According to PET-OMat-S (machine-learned potential), the (100) TaNbN₂ surface (Imm2) (7.3 Å thick film) has a surface energy γ of 2.70 J/m^2.

At the GFN1-xTB (tight binding) level, Ge3Si3C (Cm) shows a DOS near E_F (about ±0.4 eV) of 0.085 states/eV per atom.

At the PBEsol level, the (100) indium bismuthide surface (P4/nmm) (7.3 Å thick film) shows a WF of 4.04 eV.

According to MACE-MPA-0 (machine-learned potential), Cu₆In₃AlGa₂O₁₂ (P3̄1m) has a cell volume per atom of 12.7 Å3/atom.

According to PET-OMat-S+D3(BJ) (machine-learned potential), ZnTe (F-43m) has a cell volume per atom of 28.2 Å3/atom. When it is measured, the volume is 28.22 Å³/atom (diffraction).

At the HSE06@PBE level, an atomically thin sheet of PbSnO₂ (P4mm) (2-layer slab) shows a calculated E_g of 2.08 eV.

At the PBEsol level, the (010) surface plane of clinosafflorite (cobalt diarsenide) (5.8 Å thick film) shows an avg. NN distance r_NN of 2.266 Å, a slab thickness between the outermost nuclei of 4.438 Å and a minimum nearest-neighbour distance of 2.239 Å.

At the SevenNet-0 (machine-learned potential) level, the neutral Mn(Cr) defect in spinel manganese thiochromite (28-atom cell, μ_i = μ_i(pure element)) (remark: not the ground state) shows a defect formation enthalpy ΔH_f of 0.54 eV.